Computed values

- Zr4AuGaN2 [P-6m2]: DFT (r2SCAN) volume 16.3 Å^3/atom
- FrSmZnSe3 [Cmcm]: r²SCAN+rVV10 volume 31.2 Å^3/atom
- KNpH2Br8 [P-1]: r²SCAN+rVV10 volume 31.5 Å^3/atom
- YRhPO [P4/nmm]: DFT (r2SCAN) volume 15.6 Å^3/atom
- KAg3Se2 [C2/m]: DFT (r2SCAN) volume 24.2 Å^3/atom [measured: volume 23.98 Å³/atom (diffraction)]
- Rh5Cu5B2 [F-43m]: DFT (r2SCAN) volume 11.7 Å^3/atom
- FeCr2Se4 [C2/m]: DFT (r2SCAN) volume 19.4 Å^3/atom
- HfTiPd4Zn2 [P4/mmm]: DFT (r2SCAN) volume 15.4 Å^3/atom